{"formula": "LiTl2YCl6", "sg": "Fm-3m", "xc": "hybrid DFT (HSE06)", "volume [Å³ per atom]": 27.7}
{"formula": "CsGaCl₄", "sg": "I4₁/a, tetragonal", "xc": "optB86b-vdW", "density [g/cm³]": 2.87, "energy above competing phases [meV/atom]": 29}
{"formula": "Mg₂NbN₃", "sg": "Cmcm, orthorhombic", "xc": "DD-r2SCANH with spin-orbit coupling", "excess of the least direct gap over the band gap by DD-r2SCANH [eV]": 0.11}
{"formula": "IO₃", "sg": "C2/m, monoclinic", "xc": "r2SCAN+D3", "theoretical least direct gap [eV]": 2.51}
{"formula": "Cs2CaMgBi2", "sg": "Ibam", "xc": "r2SCAN+rVV10", "density [g/cm³]": 5.06, "energy above competing phases [meV/atom]": 6, "cohesive energy [eV/atom]": 2.56}
{"formula": "Li₂MnOSe", "sg": "P4/mbm, tetragonal", "xc": "DFT (r2SCAN)", "volume [Å³ per atom]": 12.9}
{"formula": "EuSn3", "sg": "Pm-3m", "observed": "formation enthalpy -50.48 kcal/mol, or -0.5473 eV/atom (AuCu3 type)", "xc": "DFT (PBE)", "formation energy [eV per atom]": -0.51}
{"formula": "Cu₂NiO₄", "sg": "R3m, rhombohedral", "xc": "DFT (r2SCAN)", "largest atomic moment [μB]": 1.70, "magnetisation [T]": 0.00, "size of the spin polarisation at Fermi level [%]": 0.0}
{"formula": "Er₂RhPd", "sg": "P4/mmm, tetragonal", "xc": "DFT (r2SCAN)", "density [g/cm³]": 11.40, "energy above competing phases [meV/atom]": 21, "states at Fermi level [per eV per atom]": 0.47}
{"formula": "Ba₃HfSn₂O₉", "sg": "P-3m1, trigonal", "xc": "DFT (r2SCAN)", "formation energy [eV per atom]": -2.87}
{"formula": "Li₂GeO₃", "sg": "C2/c, monoclinic", "xc": "DFT (r2SCAN)", "formation energy [eV per atom]": -2.08}
{"formula": "UCo2P2", "sg": "P4/nmm", "xc": "DFT (r2SCAN)", "remark": "the magnetic order is undecided", "net magnetic moment [μB per atom]": 0.00}
{"formula": "CuF₂", "sg": "Pbca, orthorhombic", "observed": "CuF2 (P21/c): volume 11.45 Å³/atom (diffraction)", "xc": "DFT (r2SCAN)", "volume [Å³ per atom]": 11.0}
{"formula": "stannite Cu₂CdSnSe₄", "sg": "I-42m, tetragonal", "observed": "density 5.75 g/cm³ (tetragonal, experimental density)", "xc": "DFT (PBE)", "density [g/cm³]": 5.51, "energy above competing phases [meV/atom]": 8, "cohesive energy [eV/atom]": 3.05, "states at Fermi level [per eV per atom]": 0.01}
{"formula": "CaHg2", "sg": "Fd-3m", "case": "no spin", "xc": "DFT (r2SCAN)", "volume [Å³ per atom]": 25.3}
{"formula": "HgAt", "sg": "I4/mmm, tetragonal", "xc": "hybrid DFT (HSE06)", "theoretical band gap [eV]": 1.49}
{"formula": "MgNiO(OH)F", "sg": "P3m1, trigonal", "xc": "r2SCAN+U", "theoretical band gap [eV]": 2.48}
{"formula": "CsPdBr₃", "sg": "Pm-3m, cubic", "xc": "r2SCAN+rVV10", "magnetisation [T]": 0.00, "size of the spin polarisation at Fermi level [%]": 0.0}
{"formula": "LiLu₂Pt₃", "sg": "P6₃/mmc, hexagonal", "xc": "DFT (r2SCAN)", "net magnetic moment [μB per atom]": 0.00}
{"formula": "FeRuO₃F₂", "sg": "Amm2, orthorhombic", "xc": "DFT (r2SCAN)", "density [g/cm³]": 4.46, "energy above competing phases [meV/atom]": 121, "cohesive energy [eV/atom]": 4.64, "states at Fermi level [per eV per atom]": 0.22}
{"formula": "Sb₂PoO₂", "sg": "C2/m, monoclinic", "xc": "r2SCAN+rVV10", "net magnetic moment [μB per atom]": 0.00}
{"formula": "CsAg2Te2", "sg": "I4/mmm", "xc": "r2SCAN+rVV10", "net magnetic moment [μB per atom]": 0.00}
{"formula": "KLiF₂", "sg": "I-42d, tetragonal", "xc": "hybrid DFT (HSE06)", "theoretical least direct gap [eV]": 8.88}
{"formula": "ScWCo₂B₂", "sg": "Pmn2₁, orthorhombic", "xc": "DFT (r2SCAN)", "volume [Å³ per atom]": 10.7}